DFT results

When KGa5SnAsP5 in P3m1 is calculated with HSE, the computed band gap is 1.13 eV.

We ran r²SCAN on LiMgAlF6 in P312 and found that its density is 3.26 g/cm³, its energy above competing phases is 10 meV/atom and its cohesive energy is 5.06 eV/atom.

When magnesium germanium nitride in I-42d (temperature: 300, grain: 20) is calculated with HSE, the lattice thermal conductivity in its best direction at 300 K by the Boltzmann equation in HSE06 is 72.50 W/(m K), the mean lattice thermal conductivity with one isotope of each element at 300 K by the Boltzmann equation in HSE06 is 76.95 W/(m K), the share of the heat-carrying phonons' scattering that is by four-phonon collisions at 300 K by the Boltzmann equation in HSE06 is 1.8 %, the free path beyond which half of the heat is carried at 300 K by the Boltzmann equation in HSE06 is 198.3 nm, the lattice thermal conductivity along a at 300 K by the Boltzmann equation in HSE06 is 67.03 W/(m K) and the lattice thermal conductivity along b at 300 K by the Boltzmann equation in HSE06 is 67.03 W/(m K).

We ran Boltzmann equation in r2SCAN, with S's mass set to 79 on zinc blende cadmium sulfide in F-43m (temperature: 300, grain: 50, mass of: S, mass: 79.0) and found that its share of the lattice thermal conductivity that is tunnelling between modes at 300 K by the Boltzmann equation in r2SCAN, with one element's mass changed is 1.07 %, its share of the heat-carrying phonons' scattering that is by four-phonon collisions at 300 K by the Boltzmann equation in r2SCAN, with one element's mass changed is 28.6 %, its free path beyond which half of the heat is carried at 300 K by the Boltzmann equation in r2SCAN, with one element's mass changed is 172.3 nm, its lattice thermal conductivity along a at 300 K by the Boltzmann equation in r2SCAN, with one element's mass changed is 10.58 W/(m K), its lattice thermal conductivity along b at 300 K by the Boltzmann equation in r2SCAN, with one element's mass changed is 10.58 W/(m K) and its lattice thermal conductivity along c at 300 K by the Boltzmann equation in r2SCAN, with one element's mass changed is 10.58 W/(m K).

When potassium cuprate(III) in C2/m is calculated with r2SCAN+U, the volume is 14.7 Å³ per atom. Measurements on KCuO2 (Cmcm) find a volume of 17.39 Å³/atom (diffraction).

When Be2SeS in Pmn2_1 (wavelength: 248, thickness: 2000, diameter: 50, bias: 3, gap: HSE06, bands: semilocal, shift: 0.9) is calculated with a photodiode's simulation (drift-diffusion from r2SCAN+rVV10 and HSE06, with an input set by hand) (remark: with an input set by hand), the photodiode bandwidth is 16.60 GHz, the quantum efficiency at 248 nm is 2 %, the bandwidth-efficiency product is 0.32 GHz and the saturation current density is 1703.9 A/cm².

When Cs2RbAg2GaS4 in P2_1/c is calculated with HSE, the computed band gap is 3.02 eV.

We ran r2SCAN+rVV10 on the (110) surface of Cu3PSe2S2 in Pmn2_1 and found that its ionization potential is 4.97 eV.

We ran r²SCAN on the (201) surface of Pb2BiSn2PTe4 in Cm (remark: may be polar) and found that its surface energy is 0.25 J/m².

We ran PBEsol+DMFT at 600 K, paramagnetic on Ag2BiNi2V2O8(AsO4) in I41/acd (double counting: following, kelvin: 600) and found that its paramagnet's gap by DMFT is 1.8 eV, its paramagnet's largest lasting local moment along one axis by DMFT is 1.85 μB and its largest instantaneous local moment along one axis by DMFT is 1.90 μB.

We ran HSE on phosphorus trifluoride in P2_13 and found that its computed band gap is 7.41 eV.

When MgGa2SiAs4 in I-42m is calculated with HSEsol, the volume is 22.7 Å³ per atom.

We ran r²SCAN on MnFeNi2B4 in Pmm2 and found that its volume is 8.1 Å³ per atom.

We ran strained cells' stresses (r2SCAN) on AgCuB2Se4 in P222_1 (temperature: 900, bands: hse06, carriers: electrons, doping: 19) and found that its longitudinal modulus, as AMSET was given it is 131 GPa.

When Sc3VB8 in P6/mmm is calculated with r²SCAN, the bulk modulus is 203 GPa.

When PtAu4H in P-3m1 is calculated with r2SCAN+D4, the computed band gap is 0.00 eV.

When Cs2CdGeI6 in Fm-3m is calculated with r²SCAN, the shear modulus is 11 GPa and the Young's modulus is 28 GPa.

We ran HSE06 with spin-orbit coupling on CsPbH3 in R3m and found that its spin splitting at the conduction edge in HSE06 is 719 meV, its linear coefficient of the conduction edge's spin splitting in HSE06 is 2.80 eV Å, its share of Rashba's pattern in the conduction edge's spins in HSE06 is 100 %, its share of the conduction edge's spins on one axis in HSE06 is 50 %, its overall share of the conduction edge's spins on one axis in HSE06 is 50 % and its valley splitting of the valence edge in HSE06 is 0.000 meV.

We ran r²SCAN on Na3MgP in P4/nmm (spin-orbit: if heavy) and found that its phonon-limited resistivity at 300 K along the best direction in r2SCAN, with any correction for spin-orbit coupling is 8.61 μΩ cm, its ratio of the highest to the lowest resistivity by direction in r2SCAN, with any correction for spin-orbit coupling is 26.21, its phonon-limited resistivity at 77 K by Ziman's formula in r2SCAN, with any correction for spin-orbit coupling is 2.49 μΩ cm, its rise of the phonon-limited resistivity with temperature at 300 K in r2SCAN, with any correction for spin-orbit coupling is 0.349 % per K, its Drude lifetime of the electrons at 300 K in r2SCAN, with any correction for spin-orbit coupling is 38.0 fs and its plasma energy in r2SCAN is 3.19 eV.

We ran HSE06+D3 on NaAlSn3 in Pnma and found that its energy of formation is -0.09 eV per atom.

We ran B3LYP, of the electrons alone, at long wavelengths on Li5Al3B2Te10 in I-4 and found that its refractive index is 2.418 and its birefringence is 0.071.

When nickel gallium sulfide in P-3m1 is calculated with r2SCAN+rVV10, the density is 3.99 g/cm³ and the energy above competing phases is -21 meV/atom.

We ran r2SCAN+rVV10 on CoSc3O6 in R-3 and found that its volume is 10.9 Å³ per atom.

When the (51-1) surface of NiCu4Al5 in C2/m (no spin) is calculated with r²SCAN, the work function is 4.67 eV.

When the (101) surface of CsGaSb4 in Pnma is calculated with r²SCAN, the surface energy is 0.43 J/m².

When tellurium dioxide in Pbcn is calculated with HSE06+D3, the computed least direct gap is 4.09 eV, the density is 5.38 g/cm³ and the energy above competing phases is 38 meV/atom. When TeO2 (alpha-TeO2 (paratellurite), P41212) is measured, the smallest direct gap is 3.79 eV (powder, diffuse reflectance spectroscopy). When TeO2 (paratellurite, P41212) is measured, the density is 6 g/cm³ (293 K).

When the (01-12) surface of KNa11Al4F24 in R3 is calculated with r²SCAN, the surface energy is 0.55 J/m².

We ran HSE on zinc germanium arsenide in Pmc2_1 and found that its computed least direct gap is 0.44 eV. In the lab, ZnGeAs2 (chalcopyrite, I-42d) shows a band gap of 1.15 eV (at Γ).

When Be3Sn2P4Se in F222 is calculated with r²SCAN, the energy of formation is -0.41 eV per atom.

We ran r²SCAN on TiCuAu3 in Cm and found that its bulk modulus is 157 GPa.

We ran HSE on Sr4PtBi2 in I-42d and found that its computed band gap is 0.96 eV.

We ran r²SCAN on ZnCoMn5N7 in Cm and found that its shear modulus is 122 GPa and its Young's modulus is 311 GPa.